r²SCAN run on ZrTa2O7 in Cm finished: cell volume per atom = 14.2 Å3/atom
r²SCAN run on MnCoGe2 in P6/mmm finished: cell volume per atom = 14.3 Å3/atom
r²SCAN run on Cu2Hf2O5 in P1 finished: cell volume per atom = 12.5 Å3/atom
r²SCAN run on Cs3Ca7Cl2F15 in Cmmm finished: cell volume per atom = 17.8 Å3/atom
r2SCAN+rVV10 run on HBO2 in P32 finished: cell volume per atom = 6.6 Å3/atom [expt.: HBO2 (P21/c): volume 8.87 Å³/atom (diffraction)]
r²SCAN run on Sc2In2N3 in R-3m finished: cell volume per atom = 13.6 Å3/atom
r²SCAN run on Mn7C3 in P63mc finished: cell volume per atom = 9.8 Å3/atom [expt.: Mn7C3 (Pnma): volume 9.46 Å³/atom (298 K, diffraction)]
r²SCAN run on NaLi2Ti3H3F18 in P1 finished: cell volume per atom = 12.5 Å3/atom
r2SCAN+rVV10 run on Pd2O(SO4) in I4_1/a finished: cell volume per atom = 11.9 Å3/atom
r²SCAN run on Ba3BiSnO4 in P1 finished: cell volume per atom = 25.3 Å3/atom
r²SCAN run on Tc4Os3Al in Pm finished: cell volume per atom = 14.1 Å3/atom
r2SCAN+rVV10 run on CrTi2O7 in P-1 finished: cell volume per atom = 12.3 Å3/atom
r2SCAN+U run on ZrVO3 in Pna2_1 finished: cell volume per atom = 11.3 Å3/atom
r²SCAN run on Li5BiO in P4/mmm finished: cell volume per atom = 17.3 Å3/atom
r²SCAN run on Y11Ni4In9 in Cmmm finished: cell volume per atom = 23.6 Å3/atom
r²SCAN run on Sr2CoRh in R3m finished: cell volume per atom = 30.8 Å3/atom